DFT results

Formula & Symmetry & System & Theory & Remark & Result & lab value \\
\hline
Cu2 Ge1 S2 Te1(010) surface & Imm2 & top layer Cu, then S, from the bulk band edges & HSE & - & E$_{vac}$ − E$_{CBM}$ 4.08 eV & - \\
In$_2$Te$_5$(I) & - & Te vacancy, 4a site, fractional coordinates 0.49, 0.27, 0.74, growth limit where the defect forms most readily & r2SCAN+rVV10 with HSE06 band edges & further charges may be stable & charge-state 0 formation energy (E$_F$ at the VB maximum) 0.90 eV; charge-state -1 formation energy (E$_F$ at the VB maximum) 1.86 eV & - \\
Ni1 O3 Se1(110) surface & Pnma & top layer a half-occupied layer of Se$_2$O$_2$, then O, from the bulk band edges & r2SCAN+U & - & E$_{vac}$ − E$_{CBM}$ 3.49 eV & - \\
CuCo2S4 & Fd-3m & (111) surface, ending in half a plane of Co over Cu & r²SCAN & - & Δz of surface Co (positive away from the slab center) -0.27 Å & - \\
3C-SiC & F-43m & C vacancy & HSE & - & (+2/+1) defect level above the top of the valence band 1.75 eV; (+2/+1) defect level below the bottom of the conduction band 0.47 eV; (+1/0) defect level above the top of the valence band 1.82 eV; donor ionization energy (+1/0) 0.41 eV & - \\
F1 La3 N4 Si1(010) surface & Pnma & top layer La, then N, from the bulk band edges & r²SCAN & - & ionisation energy 2.44 eV & - \\
θ-Al$_2$O$_3$ & - & Hf incorporated on the Al sublattice complexed with an Al vacancy & PBE0 & v_Al(-3) may not be converged & binding energy of the complex (Hf$_{\mathrm{Al}}^{+1}$ + V$_{\mathrm{Al}}^{-3}$ ⇌ (Hf$_{\mathrm{Al}}$-V$_{\mathrm{Al}}$)$^{-2}$, positive means attraction) 1.65 eV & - \\
Au1 Ca2 Sb1 & Fm-3m & Te incorporated on the Sb sublattice & HSE & - & (+1/0) defect level above the top of the valence band 0.36 eV; donor ionization energy (+1/0) 0.00 eV & - \\
zinc-blende GaAs & F-43m & Cu on Ga's site next to Mg on Ga's site & HSE & - & (−1/−2) defect level above the top of the valence band 0.34 eV; (−1/−2) defect level below the bottom of the conduction band 1.01 eV; (−2/−3) defect level above the top of the valence band 0.94 eV; (−2/−3) defect level below the bottom of the conduction band 0.41 eV & - \\
cubic In$_2$O$_3$ & - & Ti incorporated on the In sublattice complexed with an In vacancy & r²SCAN & the host may rearrange around Ti_In–v_In(+1) & metastable (+1/0) defect level above the top of the valence band 1.03 eV & - \\
As1 O2(001) surface & Pnma & top layer 2 O (out of As1 O2), then As, As (out of As1 O2), 2 O, 2 O, As1 O2, As, As and As1 O2, from the bulk band edges & r2SCAN+rVV10 & - & E$_{vac}$ − E$_{CBM}$ 3.30 eV & - \\
rutile-type RuO$_2$ & - & dilute-limit Al incorporation & r²SCAN & it replaces Ru; with a chemical potential of -1.38 eV for the replaced atom & solution energy E$_{sol}$ (elemental solute reference) -5.91 eV & - \\
FeSi$_{0.5}$Al$_{0.5}$ & Pm-3m & random substitutional alloy & r²SCAN & - & ΔH$_f$ -0.25 eV/atom & - \\
C7H6CuMo2N4O7 & P-1 & (011) surface, ending in O (out of OH2) over 2 H (out of OH2) and N, from the bulk band edges & r2SCAN+rVV10 & - & ionisation energy 7.15 eV & - \\
Bi1 O4 Y1 & P2/c & F incorporated on the O sublattice, Wyckoff position 4g (0.24, 0.06, 0.57), in equilibrium with the host's decomposition products & r2SCAN with HSE06 band edges & - & energy of defect formation with the Fermi level at the gap centre -0.22 eV & - \\
Ga2 Mg5 & Ibam & neutral Ga vacancy, gallium-rich environment & r²SCAN & - & E$_{form}$ 1.41 eV & - \\
Re3S4Br & P21/c & (010) surface, ending in S over S and ReBr, from the bulk band edges & HSE & - & E$_{vac}$ − E$_{CBM}$ 4.07 eV & - \\
takedaite (Ca$_3$(BO$_3$)$_2$) & - & Si incorporated on the B sublattice, growth conditions giving the lowest defect formation energy & r2SCAN with HSE06 band edges & - & energy of defect formation with the Fermi level at the gap centre 2.13 eV & - \\
Ag2 Cu1 P1 Se4(110) surface & I-4 & top layer Se, then AgP & r²SCAN & - & work function 5.61 eV & - \\
HfTiO4 & P2/c & - & r²SCAN & - & average volume per atom 10.5 Å³/atom & - \\
Lu1 O6 Y3 & C2 & small electron polaron & r²SCAN & the carrier may be free & trapping energy 0.42 eV; energy level below the conduction band minimum 1.69 eV; strain energy of the distorted lattice 1.27 eV; migration barrier 0.42 eV & - \\
As1 Cu3 S4 & Pmn2$_1$ & - & r²SCAN & - & theoretical smallest valence-to-conduction band separation at the same k-point 0.16 eV & smallest direct gap = 1.44 eV (optical and photocurrent spectra) \\
HfO2 & - & B migration by the interstitial mechanism, monoclinic, charge +3 & HSE & this method missed its lab check & migration energy barrier in the [0 0 1] direction 0.70 eV & - \\
Ag2 Ge1 Se4 Zn1 & I-4 & Ge-on-Zn antisite, growth conditions giving the lowest defect formation energy & r2SCAN with HSE06 band edges & further charges may be stable & energy of defect formation with the Fermi level at the gap centre 0.75 eV & - \\
Ag2 F6 Ni1 Sr1(10-1) surface & P2$_1$/c & top layer F, then F, F and Ag, from the bulk band edges & HSE & - & ionisation energy 7.07 eV & - \\
Be2GeSiAs4 & I-4 & neutral Si vacancy, Si-rich & r²SCAN & ends as As on Si's site beside a vacancy of As & change in net magnetic moment 0.0 μB & - \\
B2 S6 Sr3 & C2/c & S vacancy, Wyckoff site 8f, x = 0.07, y = 0.2, z = 0.93 & HSE & - & (+2/+1) defect level above the top of the valence band 1.69 eV; (+2/+1) defect level below the bottom of the conduction band 1.61 eV; (+1/0) defect level above the top of the valence band 1.95 eV; donor ionization energy (+1/0) 1.35 eV; acceptor ionization energy (0/−1) 3.23 eV; (0/−1) defect level below the bottom of the conduction band 0.07 eV & - \\
beta-Si$_3$N$_4$ & - & P incorporated on the Si sublattice complexed with a Si-on-N antisite & HSE & P_Si–Si_N(-2) can rearrange into a lower defect; P_Si–Si_N can rearrange into a lower defect & binding energy of the complex (P$_{\mathrm{Si}}^{-1}$ + Si$_{\mathrm{N}}^{-1}$ ⇌ (P$_{\mathrm{Si}}$-Si$_{\mathrm{N}}$)$^{-2}$, positive means attraction) 3.42 eV & - \\
La1 Ni1 Sn2(010) surface & Cmcm & top layer Sn, then La & r²SCAN & - & work function 4.50 eV & - \\
Ni1 Si1 & Pmmn & dilute-limit Sn incorporation & r²SCAN & it replaces Si; with a chemical potential of -0.16 eV for the replaced atom & solution energy E$_{sol}$ (elemental solute reference) 1.73 eV & - \\
Ca1 Mg5 Se6(10-1) surface & C2/m & top layer Se, then CaMg$_5$Se$_4$, from the bulk band edges & r²SCAN & - & E$_{vac}$ − E$_{CBM}$ 2.35 eV & - \\
Ag1 La1 S1 Se2 Sr1 & Cmcm & Li incorporated on the Sr sublattice & r2SCAN+rVV10 with HSE06 band edges & further charges may be stable & acceptor ionization energy (0/−1) 0.28 eV; (0/−1) defect level below the bottom of the conduction band 2.03 eV & - \\